Calculated properties

Crystal & Symmetry & Case & Theory & Remark & Result & lab value \\
\hline
Ag₄Li₃Zn & Im3̄m, no. 229 & - & DFT-r2SCAN & - & formation enthalpy -0.17 eV/atom & - \\
Ti₂WNbSi₄ & Pmm2, no. 25 & - & DFT-r2SCAN & - & calculated band gap 0.00 eV & - \\
Al₃As₂Sb & P3m1, no. 156 & neutral Al interstitial, 48-atom host supercell & DFT (LDA) & doubtful & calculated largest eigenvalue gap in the neighborhood of the Fermi level 0.602 eV & - \\
Y₄AsO₄Cl & P2/m, no. 10 & neutral Y vacancy (site 2 of 2), 30-atom cell, chemical potentials of the pure elements & DFT-r2SCAN & doubtful: it includes the strain energy of another functional's geometry & defect formation enthalpy ΔH_f 6.78 eV & - \\
MgSiN₂ & P3m1, no. 156 & - & DFT-HSE06 & - & calculated band gap 2.75 eV & MgSiN2 (wurtzite-type superstructure, orthorhombic, Pna21): band gap = 5.6 eV (powder, X-ray absorption and emission spectroscopy) \\
In₄AlAs₅ & Cm, no. 8 & neutral As vacancy (site 3 of 5), 30-atom host supercell & DFT-PBEsol & doubtful & cell spin magnetic moment 0.000 μB; maximum site-projected spin moment 0.000 μB & - \\
ThCr2Si2-type BaRu₂As₂ & I4/mmm, no. 139 & (101) surface plane, t_film = 7.8 Å & DFT-PBE & - & electronic DOS in a window of about ±0.2 eV centered on the Fermi energy 0.929 states/eV per atom & - \\
InAlPAs & P3m1 & Zn substituting for Al (site 1 of 3), 1 in 9 & DFT-r2SCAN & - & cell length a 4.068 angstrom; unit-cell edge length c 20.25 angstrom; mean distance between the dopant and its 4 nearest neighbours 2.461 angstrom; change in cell volume per atom -0.302 % & - \\
NbTi3Si2Ge2 & Pmmm & Sb substituting for Si, 25% Sb & DFT-PBE & - & electronic DOS in a window of about ±0.4 eV centered on the Fermi energy 0.574 states/eV per atom & - \\
GeS₂ & P4₂/nmc, no. 137 & two-dimensional (2D) nanosheet, 3-layer & DFT (LDA) & - & E_vac − E_VBM 5.77 eV & - \\
W₂MoGe₂Si₄ & Fmm2, no. 42 & (100) surface plane, t_film = 4.6 Å & DFT-PBEsol & - & electronic DOS in a window of about ±0.2 eV centered on the Fermi energy 0.623 states/eV per atom & - \\
Ni₂GeSi & P2₁/m, no. 11 & (001) surface plane, t_film = 17.0 Å & SevenNet-0 (machine-learned potential) & - & γ_surf 1.00 J m⁻² & - \\
GaBAs2 & R3m & Sn substituting for Ga, 1 in 7 & rSCAN & - & calculated largest eigenvalue gap in the neighborhood of the Fermi level 0.483 eV; calculated occupied-unoccupied gap 0.000 eV & - \\
Ti3O5 & Cmcm & (001) surface, 5.0 Å film & DFT-r2SCAN & - & E_vac − E_VBM 4.87 eV & - \\
MgSnN₂ & P3m1, no. 156 & - & PET-OMAD-S (machine-learned potential) & without LO-TO splitting & highest phonon wavenumber at q = 0 (without LO–TO splitting) 658 cm^-1 & - \\
beta-TiCl₃ & - & neutral Cl interstitial, Ti-rich case, periodic cell with 24 atoms & MACE-MPA-0 (machine-learned potential) & doubtful: it includes the strain energy of another functional's geometry & defect formation enthalpy ΔH_f 3.15 eV & - \\
tetragonal SnF₂ & - & (001) surface plane, t_film = 8.2 Å & DFT-r2SCAN & - & E_vac − E_VBM 6.06 eV & - \\
antifluorite K₂O & - & (110) surface plane, t_film = 9.0 Å & DFT-HSE06 & - & calculated band gap 1.95 eV & - \\
Al₅P₂As₃ & R3m, no. 160 & (112̄0) surface plane, t_film = 6.0 Å & DFT-r2SCAN & - & γ_surf 0.97 J m⁻² & - \\
Ca12Bi2PSb3O3 & Fmm2 & - & DFT-r2SCAN & doubtful: it includes the strain energy of another functional's geometry & formation enthalpy -1.81 eV/atom & - \\
GeSiCSn & P3m1, no. 156 & (112̄0) surface plane, t_film = 3.7 Å & DFT-PBE & - & ⟨d_NN⟩ 2.008 angstrom; extent of the slab's atomic coordinates along the surface normal 2.950 angstrom; minimum interatomic distance 1.780 angstrom & - \\
CdMnS2 & R3m & (11-20) surface, 8.2 Å film & DFT-PBE & not the ground state & magnetic moment 1.25 μ_B/atom & - \\
Al & - & (111) surface plane, t_film = 14.0 Å & DFT-r2SCAN & - & calculated band gap 0.00 eV & bulk Al (Fm-3m): band gap = 0 eV (a metal, no gap) \\
ScInN₂ & - & thin (110)-oriented layer, film thickness ~9 Å, {100}-oriented with respect to the parent cubic axes, Y in place of the outermost Sc & DFT-r2SCAN & - & E_vac − E_VBM 3.30 eV & - \\